With DFT (PBEsol), we obtain for zirconium lead oxide (Zr2PbO3) [P-6m2] (at 6 GPa) a change in volume of -5.841 %. Calculations on NbWCo6 intermetallic [P-6m2] (spin-restricted) with DFT (PBE) yield an energy relative to the ferromagnetic start of 1.03 meV per Co atom. Calculations on Fe4GeSi3 [R3] (+2% biaxial strain in the (0001) plane, other dimensions held) with MACE-MPA-0 (machine-learned potential) yield an energy relative to the unstrained cell of 11.09 meV/atom and a mean in-plane stress, positive in tension of 7.402 GPa. With PET-OMat-S (machine-learned potential), we obtain for TaCr3Si4 [R3] (+2% uniaxial strain along [0001]) a volume of 13.3 Å³ per atom. Calculations on SnMo3S8 [Imm2] with r²SCAN+rVV10 (remark: doubtful: it includes the strain energy of another functional's geometry) yield an energy of formation of -0.70 eV per atom. With DFT-LDA, we obtain for strontium ruthenium titanium oxide (SrRu2TiO6) [P4/mmm] a net moment of 0.09 μB per atom. Calculations on cubic AlLaO3 with WC yield a volume of 10.8 Å³ per atom. Experiment gives it a volume of 11.11 Å³/atom (diffraction). With PBE+D3(BJ), we obtain for BPO4 [I222] a density of 2.504 g/cm³, a mean distance to the nearest neighbour of 1.518 Å, a lattice constant a of 4.226 Å, a lattice constant b of 4.532 Å, a lattice constant c of 7.323 Å and a mean distance from the O site to its 2 nearest neighbours of 1.539 Å. Experiment gives BPO4 (tetragonal, I-4) a density of 2.804 g/cm³ (X-ray density, grown by chemical transport). Calculations on europium cadmium titanium oxide (EuCdTi2O6) [Fm-3m] (at 12 GPa) with r2SCAN meta-GGA yield a net moment of 0.68 μB per atom. With DFT (PBEsol), we obtain for barium lanthanum zirconium oxide (BaLa2ZrO6) [P2_1/c] (-1% uniaxial strain parallel to [010]) a lattice constant a of 10.17 Å, a lattice constant b of 5.475 Å, a lattice constant c of 6.026 Å, a density of 5.964 g/cm³, a mean distance to the nearest neighbour of 2.207 Å and a shortest distance from O to its first shell of neighbours of 2.080 Å. With DFT (PBEsol), we obtain for indium gallium aluminum nitride (InGaAlN3) [Cmc2_1] (under biaxial strain of +1.5% in the (010) plane, other dimensions fixed) a mean distance to the nearest neighbour of 1.953 Å, a shortest distance from In to its first shell of neighbours of 2.129 Å and a longest distance from In to its first shell of neighbours of 2.182 Å. With DFT (PBEsol), we obtain for ordered Ta0.25Nb0.75P [C2] (-1.5% uniaxial strain parallel to [100]) a lattice constant a of 4.623 Å, a lattice constant b of 11.38 Å, a lattice constant c of 4.690 Å, a density of 7.857 g/cm³, a mean distance to the nearest neighbour of 2.497 Å and a shortest distance from Ta to its first shell of neighbours of 2.496 Å. Calculations on magnesium lanthanum yttrium oxide (MgLaYO4) [I4mm] (at the lattice parameters of MgLaScO4) with HSE06 hybrid DFT yield a theoretical smallest direct gap of 4.422 eV. With r²SCAN+rVV10, we obtain for Ga3NSb2 [Immm] a density of states within about 0.2 eV of the Fermi level of 0.270 states/eV per atom. With MACE-MPA-0 (machine-learned potential), we obtain for cadmium zinc oxide (Cd2ZnO3) [Immm] (remark: without LO-TO splitting) a top optical phonon of 408 cm⁻¹. With HSE06 hybrid DFT, we obtain for a two-dimensional crystal of PbSiCS a theoretical band gap of 1.22 eV. With PBE+U, we obtain for sodium vanadium oxide (Na3VO4) [Pmn2_1] a net moment of 0.00 μB per atom. Calculations on AlBP2 [P-6m2] with PBE+D3(BJ) yield a density of 2.501 g/cm³, a mean distance to the nearest neighbour of 2.111 Å, a lattice constant a of 3.499 Å, a lattice constant c of 18.73 Å and a mean distance from the P site to its 3 nearest neighbours of 2.123 Å. With HSE06@PBE, we obtain for InAlSb2 [P3m1] a theoretical band gap of 1.08 eV. With PBE+D3(BJ), we obtain for ordered AlSe0.75S0.25 [P3m1] a lattice constant a of 3.685 Å, a lattice constant c of 16.10 Å, a density of 3.304 g/cm³, a mean distance to the nearest neighbour of 2.419 Å, a shortest distance from Se to its first shell of neighbours of 2.441 Å and a longest distance from Se to its first shell of neighbours of 2.442 Å. Calculations on Ga5NP3As [Imm2] with AM05 yield a mean electron mass of 0.08 electron masses. Calculations on CsCl-type YIn (at the lattice parameters of MgY) with r2SCAN meta-GGA (remark: without LO-TO splitting) yield a top optical phonon of 119 cm⁻¹. With DFT-LDA, we obtain for OsSe2 [Pnnm] a volume of 17.8 Å³ per atom. Experimentally, OsSe2 (Pa-3) has a volume of 17.52 Å³/atom (diffraction). With PET-OMat-S (machine-learned potential), we obtain for wurtzite MgO [P6_3mc] (remark: without LO-TO splitting) a top optical phonon of 516 cm⁻¹. In the lab, MgO (rocksalt, Fm-3m) shows a highest zone-centre phonon of 396 cm⁻¹ (single crystal, 300 K, infrared spectroscopic ellipsometry). Calculations on CO2 [I-42d] with DFT (PBEsol) yield a density of 3.188 g/cm³, a mean distance to the nearest neighbour of 1.396 Å, a lattice constant a of 3.927 Å, a lattice constant c of 5.945 Å and a mean distance from the C site to its 4 nearest neighbours of 1.396 Å. When CO2 (solid, Pa-3) is measured, the density is 1.53 g/cm³ (solid). Calculations on strontium titanium tin oxide (Sr2TiSnO6) [P4/mmm] (sheared by +2.25% between the [001] and [100] axes) with DFT (PBEsol) (remark: doubtful) yield a hole mass (harmonic mean over directions) of 1.109 m_e. Calculations on tungsten molybdenum carbide (WMo6C7) [P-6m2] (at 4 GPa) with MACE-MPA-0 (machine-learned potential) yield a volume of 10.2 Å³ per atom. Calculations on HfZrCuP [P21/m] with DFT (PBE) yield a mean distance from the Cu site to its 2 nearest neighbours of 2.354 Å. With DFT (PBEsol), we obtain for W3Re intermetallic [Pm-3n] a volume of 15.6 Å³ per atom. With SevenNet-0 (machine-learned potential), we obtain for ordered Sn0.5Si0.5O2 [Cc] (-1.5% uniaxial strain parallel to [100]) an energy relative to the unstrained cell of 0.345 meV/atom and a uniaxial stress, positive in tension of -0.325 GPa. Calculations on NaAgO [F-43m] with r2SCAN meta-GGA yield a density of 5.577 g/cm³, a mean distance to the nearest neighbour of 2.422 Å, a lattice constant a of 5.593 Å and a shortest distance from Ag to another atom of 2.422 Å. With PET-OMat-S (machine-learned potential), we obtain for Au4In intermetallic [P-6m2] (remark: doubtful: it relaxed to a cell whose proportions differ from the given one's by over 8%) a lowest optical phonon at the zone centre (negative if imaginary) of 17.55 cm⁻¹.